Calculated properties

r2SCAN+rVV10 run on BrILi₂ (space group R3̄m) finished: volume = 23 Å³ per atom
DFT-HSE06 run on CuSe₂Y (space group P2/m) finished: theoretical least direct gap = 2.09 eV, density = 5.50 g/cm³, energy above competing phases = -2 meV/atom [expt.: CuSe2Y (trigonal, P-3): density = 5.57 g/cm³ (X-ray)]
DFT-r2SCAN run on AsBeNa (space group P6₃/mmc) finished: volume = 19 Å³ per atom [expt.: volume = 18.85 Å³/atom (diffraction)]
HSEsol run on AgBaScTe₃ (space group Cmcm) finished: volume = 30 Å³ per atom
DFT-HSE06 run on Ba₂I₆Sr (space group P6̄2m) finished: theoretical least direct gap = 3.65 eV
DFT-r2SCAN run on thallium sesquioxide (space group C2/m) finished: density = 10.05 g/cm³, energy above competing phases = 74 meV/atom, cohesive energy = 3.25 eV/atom [expt.: Tl2O3 (Ia-3): cohesive energy = 3.12 eV per atom (heats of formation); Tl2O3 (cubic, Ia-3): density = 10 g/cm³ (293 K)]
DFT-r2SCAN run on NaSc2Ti2O4 (space group P-3m1) (remark: the magnetic order is undecided) finished: net magnetic moment = 0.1 μB per atom
DFT-r2SCAN run on NaIn2 (space group P63/mmc) finished: density = 5.28 g/cm³, energy above competing phases = -28 meV/atom, cohesive energy = 2.19 eV/atom, states at Fermi level = 0.35 per eV per atom
DFT-HSE06 run on Br₆CaCs₂Sr (space group C2/m) finished: theoretical band gap = 5.8 eV
HSE06+D3 run on vanadyl trifluoride (space group P4₂nm) finished: net magnetic moment = 0.0 μB per atom
r2SCAN+U run on F₃TlV (space group P6₃mc) finished: density = 6.06 g/cm³
DFT-PBE run on EuNiO3 (space group Pnma) finished: formation energy = -1.8 eV per atom